Calculated properties

Q: What does PBE+D3(BJ) give for WPF [P6̄m2]?
A: The mass density is 8.794 g/cm^3, the mean nearest-neighbour distance is 2.413 Å, the a is 2.814 Å, the c-axis lattice parameter is 12.88 Å and the ⟨d⟩ from the F site to its 3 NNs is 2.304 Å.

Task: estimate the MACE-MPA-0 (machine-learned potential) result for TiWAl4 [Amm2].
Answer: ΔEf -0.22 eV/atom

Task: estimate the GGA-PBEsol result for InNaO (indium sodium oxide) [P4/mmm] (+1.5% (110) biaxial strain).
Answer: volume 16.9 Å^3/atom

Task: estimate the r²SCAN result for the Au-Cu-Sn compound Au₅CuSn₆ [P3̄m1] (+1.6% biaxial strain in (0001), no Poisson relaxation).
Answer: mean nearest-neighbour distance 2.783 Å, min. Au–1NN distance 2.583 Å and first-shell Au bond distance (max.) 2.912 Å

Task: estimate the GGA-PBEsol result for Zn₃InAlO₆ (zinc indium aluminum oxide) [R3m] (remark: doubtful: the gap is so narrow that the bands may be inverted).
Answer: reciprocal of the direction-averaged inverse hole effective mass 0.533 m_0

Q: What does r²SCAN give for ZrNbTi2O8 [C222] (remark: doubtful)?
A: The spin polarisation of the electronic states near the Fermi level is 73.22 %.

Q: What does GGA-PBE give for ordered In₁.₅Ga₀.₅O₃ [R3] (-1.2% (0001) biaxial strain)?
A: The volume is 12.2 Å^3/atom.

Task: estimate the GGA-PBEsol result for MgZnSn₂O₆ (magnesium zinc tin oxide) [R3] (+1% (0001) biaxial strain).
Answer: a 5.344 Å, c-axis lattice parameter 13.98 Å, mass density 6.096 g/cm^3, mean nearest-neighbour distance 2.046 Å, min. Zn–1NN distance 2.040 Å and first-shell Zn bond distance (max.) 2.040 Å

Task: estimate the GGA-PBE result for MnPtNi6 [P4/mmm].
Answer: density of electronic states g(E) within roughly 0.2 eV on either side of the Fermi level 1.483 states/eV per atom, spin polarisation of the electronic states near the Fermi level -34.44 % and largest single-site spin moment (m_max) 3.072 μB

Q: What does SCAN give for Cu₃PAs [P6̄m2] (external pressure of 8 GPa)?
A: The density of electronic states g(E) within roughly 0.2 eV on either side of the Fermi level is 0.692 states/eV per atom.

Task: estimate the GGA-PBEsol result for a sheet of As₂Sb₂S₃Te₃.
Answer: ionization potential (IP) 4.80 eV

Q: What does PBE+D3(BJ) give for BiNbSe₄ (bismuth niobium selenide) [P2/m] (+4.5% (100) biaxial strain)?
A: The volume is 26.3 Å^3/atom.

Task: estimate the revTPSS result for rocksalt scandium nitride.
Answer: volume 11.5 Å^3/atom
Experiment gives it a volume of 10.94 Å³/atom (diffraction).

Q: What does PET-OMat-S (machine-learned potential) give for Ti₂WPtSi₄ (titanium tungsten platinum silicide) [Pm]?
A: The bulk modulus B0 is 156 GPa.

Task: estimate the GGA-PBEsol result for Si₂CGe [I4̄2d] (-1.5% (100) biaxial strain) (remark: without LO-TO splitting).
Answer: highest optical phonon frequency at Γ 727 cm^-1

Q: What does GGA-PBEsol give for the Ru-Pt-Ni compound RuPt₂Ni [P4/mmm] (uniaxial strain ∥ [110]: -3.6%)?
A: The lowest Γ-point phonon frequency excluding acoustic modes (imaginary reported as negative) is 107.9 cm^-1.

Task: estimate the GGA-PBEsol result for TiSiO4 [P21].
Answer: mass density 1.886 g/cm^3, mean nearest-neighbour distance 1.653 Å, a 5.588 Å, lattice parameter b 9.111 Å, c-axis lattice parameter 5.589 Å and lattice angle β of the conventional cell 120.0 °

Task: estimate the PET-OMat-S (machine-learned potential) result for cotunnite (lead(II) chloride) [Pnma] (+2.4% (010) biaxial strain).
Answer: volume 29.1 Å^3/atom
As measured, unstrained PbCl2 (Pnma) has a volume of 25.91 Å³/atom (diffraction).

Task: estimate the GGA-PBEsol result for antiferrodistortive STO (+1.5% (001) biaxial strain).
Answer: volume 12.0 Å^3/atom
As measured, unstrained SrTiO3 (I4/mcm) has a volume of 11.84 Å³/atom (diffraction).

Q: What does CHGNet 0.3.0 (machine-learned potential) give for Fe₃TeO₆ [R3̄] (remark: not the ground state; doubtful: it relaxed to a cell whose proportions differ from the given one's by over 8%)?
A: The lowest Γ-point phonon frequency excluding acoustic modes (imaginary reported as negative) is 79.11 cm^-1.

Q: What does PET-OMat-S (machine-learned potential) give for the Er-Re-Ni compound ErReNi₄ [F4̄3m] (remark: without LO-TO splitting)?
A: The highest optical phonon frequency at Γ is 347 cm^-1.

Q: What does r²SCAN give for ordered Sn₀.₅Ge₀.₅C₃ [P4̄2m]?
A: The lowest Γ-point phonon frequency excluding acoustic modes (imaginary reported as negative) is 212.7 cm^-1.

Q: What does revPBE+D3 give for ordered GaSe₀.₅S₀.₅ [P6₃mc]?
A: The volume is 23.6 Å^3/atom.

Task: estimate the GGA-PBE result for ZrMoN₂ (zirconium molybdenum nitride) [R3̄m] (+1.5% (101̄0) biaxial strain).
Answer: a 3.171 Å, c-axis lattice parameter 15.26 Å, mass density 7.944 g/cm^3, mean nearest-neighbour distance 2.227 Å, min. Zr–1NN distance 2.235 Å and first-shell Zr bond distance (max.) 2.255 Å